First-principles data

We ran PET-OMat-S (machine-learned potential) on the cubic MnCo2Ge(110) surface (Fm-3m) (thickness t = 6.0 Å) and found that its surface energy σ is 1.91 J/m2.
When the monoclinic ordered NiGe0.5Si0.5(010) surface (P21/m) (thickness t = 10.1 Å) is calculated with DFT-PBEsol, the vacuum work function is 4.77 eV.
When the monoclinic GaAl2Sb3(010) surface (Cm) (thickness t = 19.6 Å) is calculated with DFT-PBE, the electron affinity χ is 4.07 eV.
When the trigonal SnSi2(11-20) surface (P-3m1) (H-capped slab of thickness 8.3 Å) is calculated with DFT-HSE06, the calculated Eg^dir is 1.859 eV.
We ran DFT (LDA) on a neutral Li_i center in trigonal ordered Ge0.75Si0.25 (P3m1) (Ge-rich limit, 36-atom supercell) and found that its E_form is -0.09 eV.
We ran SevenNet-0 (machine-learned potential) on tetragonal ordered Si0.5Ge0.5O2 (I41md) and found that its ΔE_mix vs. P42/mnm SiO2 and P42/mnm GeO2 is 32.47 meV/atom.
When cubic ordered Na0.25Li0.75H (Pm-3m) is calculated with DFT-PBEsol, the mean high-frequency relative permittivity is 4.005, the n_avg (long-wavelength limit, mean over directions) is 2.001 and the refractive index difference ne − no is 0.000.
We ran DFT (LDA) on the (111) surface of vacancy-ordered double perovskite Rb2PdCl6 (Fm-3m) (22.8 Å film) (remark: doubtful: it includes the strain energy of another functional's geometry) and found that its surface energy σ is 0.14 J/m2.
We ran DFT-PBE on a (110) thin film of W (thickness of about 11 Å, with substitution of the outermost W by Ti) and found that its density of electronic states g(E) within roughly 0.2 eV on either side of the Fermi level is 1.103 states/eV per atom, its DOS spin polarization near EF is 0.63 % and its highest spin magnetic moment among all atomic sites is 0.361 μ_B.
We ran PBE+D3(BJ) on 2H-WSSe (P63mc) and found that its E_form is -0.76 eV/atom.
We ran rev-vdW-DF2 on trigonal FeCl3 (P312) and found that its highest spin magnetic moment among all atomic sites is 3.825 μ_B. In experiments on FeCl3 (R-3), the ordered moment is 4.3 μB (for Fe, at 4.2 K, by neutron diffraction).
When the (0001) surface of ReFe3 (P63/mmc) (10.0 Å film) is calculated with DFT (LDA) (remark: doubtful), the density of electronic states g(E) within roughly 0.2 eV on either side of the Fermi level is 1.323 states/eV per atom.
We ran DFT-PBEsol on the monoclinic HfTa4C5(100) surface (C2/m) (thickness t = 18.3 Å) and found that its vacuum work function is 4.47 eV.
When a neutral V_Si center in orthorhombic Ta3NbC3Si (Immm) (32-site supercell) is calculated with DFT-r2SCAN, the density of electronic states g(E) within roughly 0.4 eV on either side of the Fermi level is 0.373 states/eV per atom.
When WB4 (Immm) (under +1.5% of biaxial strain in the (001) plane) is calculated with DFT-PBEsol, the density of electronic states g(E) within roughly 0.4 eV on either side of the Fermi level is 0.109 states/eV per atom.
When a (110) thin film of MgAu (around 9 Å in thickness) is calculated with DFT-PBEsol, the cell parameter a is 3.261 Å, the unit-cell parameter b is 4.611 Å, the average distance from each atom to its closest neighbor is 2.794 Å and the geometric thickness (center to center of the outermost atoms) is 7.102 Å.